{"formula": "V2Cu5CaO12", "sg": "C2", "xc": "r²SCAN", "remark": "the magnetic order is undecided", "largest atomic moment [μB]": 0.74, "magnetisation [T]": 0.03, "size of the spin polarisation at Fermi level [%]": 13, "lead of parallel spins over the best other order [meV per magnetic atom]": -31}
{"formula": "Ti3CsO6", "sg": "Immm", "xc": "r²SCAN", "remark": "the magnetic order is undecided", "largest atomic moment [μB]": 0.26, "magnetisation [T]": 0.08, "size of the spin polarisation at Fermi level [%]": 100, "lead of parallel spins over the best other order [meV per magnetic atom]": 0.0}
{"formula": "Ni2Fe2S", "sg": "I4/m", "xc": "r²SCAN", "largest atomic moment [μB]": 3.27, "magnetisation [T]": 1.25, "size of the spin polarisation at Fermi level [%]": 6, "lead of parallel spins over the best other order [meV per magnetic atom]": 33}
{"formula": "Cr3Sb5O16", "sg": "C2/c", "xc": "r²SCAN+U", "largest atomic moment [μB]": 2.44, "magnetisation [T]": 0.00, "lead of parallel spins over the best other order [meV per magnetic atom]": -8}
{"formula": "Sn6Ni2Co5Sb", "sg": "P6/mmm", "xc": "r²SCAN", "remark": "the magnetic order is undecided", "largest atomic moment [μB]": 1.09, "magnetisation [T]": 0.00, "size of the spin polarisation at Fermi level [%]": 2, "lead of parallel spins over the best other order [meV per magnetic atom]": -28}
{"formula": "Ba3PdV4P8O32", "sg": "P1", "xc": "HSE06", "remark": "the magnetic order is undecided", "largest atomic moment [μB]": 0.79, "magnetisation [T]": 0.07, "lead of parallel spins over the best other order [meV per magnetic atom]": 0.0}
{"formula": "Mn5Ge2", "sg": "Ibam", "measured": "Mn5Ge2 (κ): ordered moment 2.18 μB (for Mn, first Mn sublattice); Mn5Ge2 (κ, low-temperature phase): saturation moment per atom 0.14 μB (100 K, N-type ferrimagnet, compensation point 395 K)", "xc": "r²SCAN", "largest atomic moment [μB]": 3.77, "magnetisation [T]": 0.28, "size of the spin polarisation at Fermi level [%]": 14, "lead of parallel spins over the best other order [meV per magnetic atom]": -115}
{"formula": "Ca3Co(SeO3)4", "sg": "I41/a", "xc": "r²SCAN+U", "remark": "the magnetic order is undecided", "largest atomic moment [μB]": 2.51, "magnetisation [T]": 0.11, "lead of parallel spins over the best other order [meV per magnetic atom]": 0.0}
{"formula": "rock-salt CoO", "sg": "Fm-3m", "measured": "ordered moment 3.864 μB (for Co, 100 K, neutron powder diffraction)", "xc": "HSE06", "largest atomic moment [μB]": 2.61, "magnetisation [T]": 0.00}
{"formula": "Co3Si", "sg": "Cmcm", "xc": "r²SCAN", "remark": "the magnetic order is undecided", "largest atomic moment [μB]": 1.94, "magnetisation [T]": 0.95, "size of the spin polarisation at Fermi level [%]": 3}
{"formula": "Ba4ZnO", "sg": "Cmcm", "xc": "r²SCAN", "largest atomic moment [μB]": 0.25, "magnetisation [T]": 0.00, "size of the spin polarisation at Fermi level [%]": 0.00}
{"formula": "TlVCl3", "sg": "P63/mmc", "xc": "r²SCAN+rVV10", "largest atomic moment [μB]": 2.35, "magnetisation [T]": 0.00, "lead of parallel spins over the best other order [meV per magnetic atom]": -172}
{"formula": "CoTe2", "sg": "Pa-3", "xc": "r²SCAN+rVV10", "largest atomic moment [μB]": 1.10, "magnetisation [T]": 0.18, "size of the spin polarisation at Fermi level [%]": 83, "lead of parallel spins over the best other order [meV per magnetic atom]": 119}
{"formula": "Ni7PdGa16S32", "sg": "C2/m", "xc": "r²SCAN+rVV10", "remark": "the magnetic order is undecided", "largest atomic moment [μB]": 1.41, "magnetisation [T]": 0.04}
{"formula": "SnBa3Te5", "sg": "P6_3", "xc": "r²SCAN+rVV10", "remark": "the magnetic order is undecided", "largest atomic moment [μB]": 0.06, "magnetisation [T]": 0.01, "size of the spin polarisation at Fermi level [%]": 57}
{"formula": "GaInTi6", "sg": "Pm-3", "xc": "r²SCAN", "largest atomic moment [μB]": 0.62, "magnetisation [T]": 0.00, "size of the spin polarisation at Fermi level [%]": 0.00, "lead of parallel spins over the best other order [meV per magnetic atom]": -12}
{"formula": "Cu14Ni14CoNbH16", "sg": "P4", "xc": "r²SCAN", "largest atomic moment [μB]": 1.56, "magnetisation [T]": 0.00, "size of the spin polarisation at Fermi level [%]": 0.00, "lead of parallel spins over the best other order [meV per magnetic atom]": -5}
{"formula": "In13Sr19", "sg": "P4/m", "xc": "r²SCAN", "remark": "the magnetic order is undecided", "largest atomic moment [μB]": 0.27, "magnetisation [T]": 0.01, "size of the spin polarisation at Fermi level [%]": 28, "lead of parallel spins over the best other order [meV per magnetic atom]": 0.0}
{"formula": "Fe2Zn4O7", "sg": "P2/m", "xc": "r²SCAN+U", "largest atomic moment [μB]": 3.72, "magnetisation [T]": 0.00, "lead of parallel spins over the best other order [meV per magnetic atom]": -157}
{"formula": "Co7Al", "sg": "Fm-3m", "xc": "r²SCAN", "largest atomic moment [μB]": 1.93, "magnetisation [T]": 1.53, "size of the spin polarisation at Fermi level [%]": 68, "lead of parallel spins over the best other order [meV per magnetic atom]": 138}
{"formula": "Li5Mo7N12", "sg": "C2/m", "xc": "r²SCAN", "remark": "the magnetic order is undecided", "largest atomic moment [μB]": 0.65, "magnetisation [T]": 0.05, "size of the spin polarisation at Fermi level [%]": 41, "lead of parallel spins over the best other order [meV per magnetic atom]": 1.8}
{"formula": "Al4Mn3Si3", "sg": "Im-3m", "xc": "r²SCAN", "largest atomic moment [μB]": 2.05, "magnetisation [T]": 0.48, "size of the spin polarisation at Fermi level [%]": 5, "lead of parallel spins over the best other order [meV per magnetic atom]": 6}
{"formula": "ReCuAgCl6", "sg": "P2_1", "xc": "r²SCAN+rVV10", "largest atomic moment [μB]": 1.70, "magnetisation [T]": 0.00, "lead of parallel spins over the best other order [meV per magnetic atom]": -13}
{"formula": "Ge3Ru2O10", "sg": "Cmmm", "xc": "r²SCAN", "largest atomic moment [μB]": 0.89, "magnetisation [T]": 0.00, "size of the spin polarisation at Fermi level [%]": 5}